DFT results

r2SCAN predicts that MoNi<sub>4</sub> (R-3m, #166) has a mean atomic volume of 11.7 Å3/atom. When MoNi4 (I4/m) is measured, the volume is 11.66 Å³/atom (diffraction).
r2SCAN predicts that Ni<sub>2</sub>AuIn (P4/mmm, #123) has a mean atomic volume of 14.4 Å3/atom.
PBEsol predicts that KIF<sub>2</sub> (P6<sub>3</sub>/mmc, #194) (+3% biaxial strain in (10-10), no Poisson relaxation) has an energy relative to the unstrained structure of 4.185 meV per atom and a mean in-plane stress σ<sub>∥</sub> (positive = tensile) of 1.084 GPa.
BEEF-vdW gives Cu<sub>3</sub>InGa<sub>2</sub>Te<sub>6</sub> (Cm, #8) a mean atomic volume of 30.2 Å3/atom.
HSE06 predicts that CaAgI<sub>5</sub>Br (P1, #1) (in the SrAgI<sub>5</sub>Br lattice) (remark: doubtful: the average over energy may be far from the value at the Fermi level itself, and can even change the other way) has a density of states within about 0.2 eV of the Fermi energy of 0.596 states/eV per atom.
r2SCAN predicts that BaAg<sub>2</sub>Sb<sub>4</sub> (Fddd, #70) (remark: doubtful: it relaxed to a cell whose proportions differ from the given one's by over 8%) has a mean atomic volume of 32.2 Å3/atom.
PET-OMAD-S (machine-learned potential) predicts that Ba<sub>5</sub>Te<sub>3</sub>SSe (Cm, #8) (remark: without LO-TO splitting) has a highest-frequency Γ mode without LO–TO splitting of 162 cm^-1.
mTASK predicts that 3R-WS<sub>2</sub> (uniaxially strained by -1.2% along [1-100]) has a calculated VBM–CBM gap of 1.55 eV. Experiment gives unstrained WS2 (3R, R3m) an optical gap of 2.07 eV.